Computed values

| formula | space group | system | theory | remark | result | experimental value |
|---|---|---|---|---|---|---|
| MgZr3Ni8 | Cm | neutral Ni vacancy (site 4 of 4), 36-atom cell | DFT-r2SCAN | doubtful: the result may have an error that comes from the set-up or the analysis | average outward displacement of the defect's nearest neighbors -0.040 Å | - |
| MgY3Co8 intermetallic | R3m, rhombohedral | neutral vacancy on the yttrium sublattice (VY) (next to 12 Co and 4 Y), 36 atoms/cell | DFT-r2SCAN | - | DOS within ~0.4 eV of EF 0.764 states/eV per atom; spin polarization ratio near the Fermi energy -53.72 %; total spin magnetic moment of the cell 31.69 μB; largest local magnetic moment (spin contribution) 1.849 μB | - |
| Ta2Mo3CrC6 | P3m1 | neutral Mo vacancy (site 2 of 3), 48-atom cell, from the pure elements | r2SCAN+SOC | - | formation enthalpy 5.85 eV | - |
| SrAg2SeTe(11-20) surface | P3m1, trigonal | film thickness 4.5 Å | MACE-MPA-0 (machine-learned potential) | - | surface energy 0.29 J m⁻² | - |
| Nb4GaC3 (niobium gallium carbide) | P63/mmc, hexagonal | - | DFT-PBEsol | - | DOS within ~0.4 eV of EF 0.294 states/eV per atom; shear modulus (VRH average) 153.0 GPa; E_VRH 377.2 GPa; elastic constant C11 448.8 GPa; elastic constant C12 139.1 GPa; elastic constant C13 147.9 GPa | - |
| PdNiAuIn intermetallic | Pmmm, orthorhombic | neutral nickel-on-indium antisite (NiIn), 32 atoms/cell | r2SCAN+rVV10 | - | DOS within ~0.4 eV of EF 0.592 states/eV per atom; spin polarization ratio near the Fermi energy -23.24 %; total spin magnetic moment of the cell 1.796 μB; largest local magnetic moment (spin contribution) 1.022 μB | - |
| ScS | P63/mmc | - | r2SCAN-L | - | DOS within ~0.4 eV of EF 0.598 states/eV per atom | - |
| LiAg3ZrSe4 (lithium silver zirconium selenide) | P-43m, cubic | - | SevenNet-0 (machine-learned potential) | - | bulk modulus 31 GPa | - |
| NpPd3 | Pm-3m | neutral Np vacancy, 32-atom cell | DFT-r2SCAN | - | DOS within ~0.4 eV of EF 0.478 states/eV per atom; spin polarization ratio near the Fermi energy 3.32 %; total spin magnetic moment of the cell 4.669 μB; largest local magnetic moment (spin contribution) 3.361 μB | - |
| Mg3Zn2CdSe3Te3 | Cm | - | DFT-PBEsol | - | hole conductivity effective mass (directional harmonic mean) 0.246 m0; shear modulus (VRH average) 16.91 GPa; E_VRH 45.25 GPa; max. Γ phonon freq. (computed cell) 270.0 cm-1; mixing energy relative to MgCdSeTe and MgZnSeTe in the R3m structure -1.810 meV/atom; Hill-averaged Poisson ratio 0.338 | - |
| Na2ZnGe2Se6 | Fmmm, orthorhombic | arsenic substituting for selenium (AsSe) (2-fold site), 1 out of 24 | MACE-MPA-0 (machine-learned potential) | - | substitution energy 1.09 eV | - |
| monoclinic PbSeO4 | - | - | DFT-HSE06 | - | calculated maximum bandgap in the neighbourhood of the Fermi energy 5.126 eV; calculated energy gap between occupied and unoccupied states 5.126 eV | band gap 4.3 eV (powder, diffuse reflectance) |